Simulation summary

Crystal; Space group; Case; Theory; Remark; Result; measured
Pd2La2SiAs; P-6m2; -; DFT (r2SCAN); -; resistivity at 300 K 42.9 μΩ cm; -
Nb2RhSi2; P4/mbm; -; optB88-vdW; -; density of states within about 0.2 eV of the Fermi level 0.661 states/eV per atom; -
HgSnS2; P3m1; +1.5% uniaxial strain along [11-20]; hybrid DFT (HSE06); doubtful: two programs disagree under PBEsol; calculated band gap 0.46 eV; -
CoAuNa2O4; Cm; -0.75% biaxial strain in the (100) plane; hybrid DFT (HSE06); -; volume 14.1 Å³ per atom; -
Mg2Zn3STe4; R3m; -; DFT (r2SCAN); -; volume 28.3 Å³ per atom; -
Ba2AlGa3O8; P1; -; DFT (r2SCAN); -; "shear modulus (Hill average) 36.61 GPa; Young's modulus (Hill average) 95.28 GPa; highest zone-centre vibration of the computed cell 850.9 cm⁻¹; Poisson's ratio (Hill average) 0.301; longitudinal speed of sound in a polycrystal 5.154 km/s; transverse speed of sound in a polycrystal 2.748 km/s"; -
TaF4; I4/mmm; -3% biaxial strain in the (001) plane; vdW-DF3-opt1; -; volume 12.0 Å³ per atom; -
CuCo2Hf; P4/mmm; -; MACE-MPA-0 (machine-learned potential); -; "shear modulus (Hill average) 83.97 GPa; Young's modulus (Hill average) 218.1 GPa; elastic constant C11 253.2 GPa; elastic constant C12 113.9 GPa; elastic constant C13 156.7 GPa; elastic constant C33 282.4 GPa"; -
Ag2CuSr3As3; R32; at 2 GPa; PET-OMat-S (machine-learned potential); -; lowest optical phonon at the zone centre (negative if imaginary) 56.81 cm⁻¹; -
Na3SeO4H; P-43m; -; DFT (r2SCAN); -; "density 2.764 g/cm³; mean distance to the nearest neighbour 2.002 Å; lattice constant a 5.039 Å; mean distance from the Na site to its 6 nearest neighbours 2.447 Å"; -
Be2Ba3As4; C2/m; -; PET-MAD-S 1.6 (machine-learned potential); -; lowest optical phonon at the zone centre (negative if imaginary) 65.29 cm⁻¹; -
WNb4CN4; P-6m2; -; DFT (PBEsol); -; energy of formation -0.95 eV per atom; -
SnCdPb3S5; R3m; -1% uniaxial strain along [0001]; hybrid DFT (HSE06); -; "lattice constant a 4.137 Å; lattice constant c 50.02 Å; density 6.805 g/cm³; mean distance to the nearest neighbour 2.888 Å; shortest distance from Sn to its first shell of neighbours 2.895 Å; longest distance from Sn to its first shell of neighbours 2.905 Å"; -
SO3; P21/c; +0.75% biaxial strain in the (001) plane; r2SCAN+D3(BJ); -; lowest optical phonon at the zone centre (negative if imaginary) 46.76 cm⁻¹; -
WMo5Nb4Ta2; I4/mmm; -; r2SCAN+SOC; -; energy of formation -0.14 eV per atom; -
SnHfSSe3; Cm; -; r2SCAN+rVV10; -; energy of formation -1.08 eV per atom; -
MnO; P42/mmc; -; hybrid DFT (HSE06); "not the ground state; doubtful"; volume 13.5 Å³ per atom; MnO (Fm-3m): volume = 10.96 Å³/atom (diffraction)
MnPbBr2I2; C2/m; -; r2SCAN+rVV10; -; volume 34.4 Å³ per atom; -
Sn4NiIr; P4/mmm; -; DFT (PBEsol); -; resistivity at 300 K 13.2 μΩ cm; -
Pb5SrTe6; C2/m; -; DFT (PBEsol); -; "transverse speed of sound in a polycrystal 1.766 km/s; elastic Debye temperature 180.6 K"; -
ZrGeO4; Cmmm; -; DFT (r2SCAN); -; volume 11.1 Å³ per atom; ZrGeO4 (I41/a): volume = 10.41 Å³/atom (diffraction)
Ta2Ru3Al; P4/mmm; -; MS2; -; density of states within about 0.2 eV of the Fermi level 0.713 states/eV per atom; -
GaInSeTe; P3m1; -; MACE-MPA-0+D3(BJ) (machine-learned potential); without LO-TO splitting; top optical phonon 243 cm⁻¹; -
PdHfTe4; P-3m1; -; DFT (r2SCAN); -; "density of states within about 0.2 eV of the Fermi level 0.261 states/eV per atom; resistivity times mean free path, ρλ (mean over directions) 70.57 10⁻¹⁶ Ω m²; resistivity times mean free path, ρλ (in the basal plane) 65.17 10⁻¹⁶ Ω m²; resistivity times mean free path, ρλ (along c) 84.61 10⁻¹⁶ Ω m²"; -
Rb2SeCl4IBr; I4mm; +0.75% shear strain between [100] and [001]; DFT (r2SCAN); -; "energy relative to the unstrained cell 0.045 meV/atom; shear stress 0.065 GPa"; -
beta-Ti4Bi2O11; -; +0.5% uniaxial strain along [010]; hybrid DFT (HSE06); -; "calculated smallest direct gap 4.016 eV; energy relative to the unstrained cell 0.240 meV/atom; uniaxial stress, positive in tension 1.258 GPa"; -
VRu3; Pm-3m; -; TM; -; energy of formation -0.07 eV per atom; -
Ge2S3; R-3m; -; DFT (LDA); -; volume 18.2 Å³ per atom; -
Rh2WMg; P4/mmm; +4.5% biaxial strain in the (100) plane, other dimensions held; hybrid DFT (HSE06); without LO-TO splitting; top optical phonon 214 cm⁻¹; -
Cd5STe4; R3m; -1.6% uniaxial strain along [1-100]; DFT (r2SCAN); -; "energy relative to the unstrained cell 1.068 meV/atom; uniaxial stress, positive in tension -0.636 GPa"; -
Sc2Ge; P-3m1; -; revTPSS; -; "density of states within about 0.2 eV of the Fermi level 1.200 states/eV per atom; mean Fermi velocity 2.029 10⁵ m/s"; -
VW3N4; Amm2; -; DFT (PBEsol); -; resistivity at 300 K 17.5 μΩ cm; -